Calculated properties

In2Ga2STe3 [R3m], (11-20) surface, 4.1 Å film; HISS; theoretical VBM–CBM gap: 1.22 eV
ZrRuAl (10$\bar{1}$0) [No. 189], 21.0 Å film; HSE12s; theoretical VBM–CBM gap: 0.00 eV
HfTa$_{2}$NbC$_{4}$ (11$\bar{2}$0) [No. 160], 6.3 Å film; DFT-HSE06; theoretical VBM–CBM gap: 0.00 eV
Au$_{2}$Cu$_{3}$ (0 0 1) [No. 71], 14.6 Å film; DFT-r2SCAN; theoretical VBM–CBM gap: 0.00 eV
Mg$_{8}$Au$_{3}$Sn$_{2}$ [No. 65]; DFT-PBEsol; theoretical VBM–CBM gap: 0.00 eV
Mg$_{4}$ZnIn$_{5}$ (1 1 0) [No. 123], 6.7 Å film; DFT-HSE06; theoretical VBM–CBM gap: 0.00 eV
HfPt$_{2}$Au [No. 123]; r2SCAN+SOC; theoretical VBM–CBM gap: 0.00 eV
Hf$_{3}$TiTe$_{8}$ [No. 166], 2D sheet, 2 layers; HSE06+D3(BJ); theoretical VBM–CBM gap: 0.00 eV
CoAu2Zn5 [I4/mmm], (100) surface, 9.8 Å film; DFT-PBEsol; theoretical VBM–CBM gap: 0.00 eV
SrLaGa$_{2}$ (0 1 0) [No. 11], 10.8 Å film; DFT-HSE06; theoretical VBM–CBM gap: 0.00 eV
Nb$_{4}$SnC$_{2}$S (11$\bar{2}$0) [No. 187], 4.9 Å film; HISS; theoretical VBM–CBM gap: 0.00 eV
BaCa [P4/nmm]; DFT-PBEsol; theoretical VBM–CBM gap: 0.00 eV
BaLa$_{3}$ (11$\bar{2}$0) [No. 166], 11.2 Å film; HISS+SOC; theoretical VBM–CBM gap: 0.00 eV
SnHgSe$_{2}$ [No. 160], 2D sheet, 1 layer; HISS; theoretical VBM–CBM gap: 0.98 eV
TaSn, (001)-cut slab, about 11 Å thick, with Ga for the outermost Sn; DFT-HSE06; theoretical VBM–CBM gap: 0.00 eV
SnAs [R3m], sheet, 1 layer; HSEsol+SOC; theoretical VBM–CBM gap: 1.71 eV
Sr$_{2}$MgSb$_{2}$ [No. 36]; HSEsol; theoretical VBM–CBM gap: 1.35 eV
Mn$_{2}$ZnGa (1 1 0) [No. 225], 4.1 Å film; DFT-HSE06; theoretical VBM–CBM gap: 0.00 eV
Cs2RuF2I4 [I4/mmm]; r2SCAN0; theoretical VBM–CBM gap: 2.50 eV
HfZrTa$_{2}$Si$_{2}$ (1 0 0) [No. 107], 9.5 Å film; r2SCAN+SOC; theoretical VBM–CBM gap: 0.00 eV
Na4TlI5 [Immm], (010) surface, 9.9 Å film; HISS+SOC; theoretical VBM–CBM gap: 3.79 eV
Ba$_{3}$Zn$_{2}$Sn$_{4}$ [No. 12]; DFT-HSE06; theoretical VBM–CBM gap: 0.00 eV
Sr$_{2}$Ta$_{2}$O$_{7}$ [No. 12]; PBE0; theoretical VBM–CBM gap: 6.88 eV [measured: Sr2Ta2O7 (Cmcm): band gap = 4.6 eV]
HfTi2Co2Li3 [Ama2]; OFR2; theoretical VBM–CBM gap: 0.00 eV
ZnS$_{2}$C$_{2}$O$_{6}$F$_{6}$ [No. 148], 2D sheet, 1 layer; HSE06+D3; theoretical VBM–CBM gap: 8.12 eV
ZrPbO$_{4}$ [No. 88]; r2SCAN+rVV10; theoretical VBM–CBM gap: 2.08 eV
Hf$_{3}$RhCo$_{2}$Al$_{3}$, (10$\bar{1}$0)-cut slab, about 12 Å thick (on the ordered crystal's own axes); DFT-HSE06; theoretical VBM–CBM gap: 0.00 eV
LaRhIn (10$\bar{1}$0) [No. 189], 6.5 Å film; DFT-HSE06; theoretical VBM–CBM gap: 0.00 eV
NaO$_{4}$I (0 0 1) [No. 15], 8.8 Å film; DFT-r2SCAN; theoretical VBM–CBM gap: 2.94 eV
L10 CoNi (1 1 0), 5.1 Å film; rMGGAC; theoretical VBM–CBM gap: 0.00 eV
HfTiNi2Si2 [R3m], (11-20) surface, 7.9 Å film; DFT-HSE06; theoretical VBM–CBM gap: 0.42 eV
BaPt$_{2}$Ga$_{2}$ (1 0 0) [No. 129], 4.4 Å film; DFT-HSE06; theoretical VBM–CBM gap: 0.00 eV